delafossite silver indium oxide; DFT-r2SCAN; minimum swap energy ΔE_swap over pairs of unlike atoms: 3.83 eV
HfFeSn (F-43m), (100) surface; DFT-r2SCAN; γ_surf: 1.58 J/m²
CoNi3Ge4(011) surface (Pm, monoclinic); DFT-r2SCAN (remark: on the first side of (011), next to Co and Ni); DFT-r2SCAN energy of side-by-side H2 dissociation products: -0.41 eV
HgZnGa3As3Se2 (Cc); DFT-r2SCAN; compression modulus: 64 GPa
Li4MgO3 (C2/c, monoclinic); HSEsol; ΔH_f: -2.10 eV per atom
TiWC2 (R-3m, rhombohedral); DFT-r2SCAN; average volume per atom: 10.2 Å3/atom
Cd2GeSiAs4 (I-4); r2SCAN+rVV10; total magnetic moment per atom: 0.00 μ_B/atom
Sc2Al2Si2C5 (R-3m, rhombohedral); DFT-r2SCAN; rigidity modulus: 142 GPa; elastic modulus: 337 GPa
Cs2TlYI6 (P21/c, monoclinic); r2SCAN+rVV10; total magnetic moment per atom: 0.00 μ_B/atom
Cs6Pb5InBr18(101) surface (P-1, triclinic); r2SCAN+rVV10; γ_surf: 0.23 J/m²
AgSiBO4 (R3c, rhombohedral); DFT-HSE06; average volume per atom: 12.6 Å3/atom
Na3B3C20 (Pm-3n); DFT-r2SCAN; rigidity modulus: 387 GPa; elastic modulus: 828 GPa
Ca3Y2Hf7Al2Te5 (I4/mmm, tetragonal); DFT-PBEsol; surface energy γ of the lowest-energy face in its most stable termination: 0.34 J/m²; work function ϕ of the energetically favoured termination of the easiest-to-form crystal face: 3.14 eV
Mg2Sn7Te10 (P-3m1, trigonal); DFT-r2SCAN; mass per unit volume: 5.67 g/cm³; signed distance to the hull of all other phases (positive above): 48 meV/atom; E_coh per atom: 2.95 eV per atom; density of states at the Fermi level: 0.39 per eV per atom
BeSi3As2(114) surface (I-4m2, tetragonal); DFT-r2SCAN; γ_surf: 1.23 J/m²
V48Ga15BC16 (Fmm2, orthorhombic); DFT-r2SCAN; rigidity modulus: 98 GPa; elastic modulus: 252 GPa
4H-zinc monosulfide; DFT-r2SCAN; rigidity modulus: 36 GPa; elastic modulus: 93 GPa [experiment: ZnS (sphalerite, F-43m): shear modulus 31.5 GPa (298 K, isotropic average); ZnS (zinc blende, F-43m): Young's modulus 74.5 GPa]
Ti3Al (P63/mmc); DFT-r2SCAN; mass per unit volume: 4.28 g/cm³; signed distance to the hull of all other phases (positive above): -41 meV/atom; E_coh per atom: 4.70 eV per atom; density of states at the Fermi level: 0.53 per eV per atom [experiment: density 4.216 g/cm³ (X-ray density)]
Rb2Ti2O5 (C2/m); DFT-r2SCAN; calculated E_g (direct): 3.89 eV
Ni2RuTaRe2O11F (Amm2); DFT-r2SCAN; rigidity modulus: 96 GPa; elastic modulus: 250 GPa
Hf4CdGaBi2N2 (P63/mmc); DFT-r2SCAN; total magnetic moment per atom: 0.00 μ_B/atom
Y2MgAs2Te (P4/nmm, tetragonal); DFT-r2SCAN; total magnetic moment per atom: 0.00 μ_B/atom
DySbO3 (Pnma); DFT-r2SCAN; compression modulus: 115 GPa
LaCoGe (P4/nmm, tetragonal); DFT-PBEsol; average volume per atom: 19.8 Å3/atom [experiment: volume 20.60 Å³/atom (diffraction)]
Ca6Sn2O (Fm-3m, cubic), neutral calcium vacancy (VCa), Ca-rich; DFT-r2SCAN; formation energy E_f: 1.27 eV
LiY7Ni7TiF40 (P1, triclinic); DFT-HSE06; average volume per atom: 14.2 Å3/atom
CaRu2Ge2 (I4/mmm), (001) surface; DFT-r2SCAN; workfunction: 2.51 eV
Hg4Ir4O13 (F-43m, cubic); DFT-r2SCAN; total magnetic moment per atom: 0.00 μ_B/atom
Ca2Al2O5 (Pbam); DFT-r2SCAN; average volume per atom: 10.9 Å3/atom
Zr2Fe3Ni (P1, triclinic); DFT-r2SCAN (remark: the magnetic order is undecided); max. atomic moment: 2.63 μB; μ_0M_s: 0.73 T; magnitude of the spin polarization at the Fermi level: 12 %; lowest energy among non-FM spin configurations, referenced to FM: 3 meV per magnetic atom
PbIn2S4 (Pnma); r2SCAN+rVV10; hydrogenic acceptor level depth E_A − E_V: 8.2 meV; orbit radius of an acceptor-bound hole in the hydrogenic model: 16.1 Å; hydrogenic donor ionization energy E_D: 4.4 meV; a_B* of a hydrogen-like donor: 29.9 Å; static dielectric constant for point-charge screening: 53.9
Lu3Pd4(14-50) surface (R-3, rhombohedral); r2SCAN+rVV10; γ_surf: 1.51 J/m²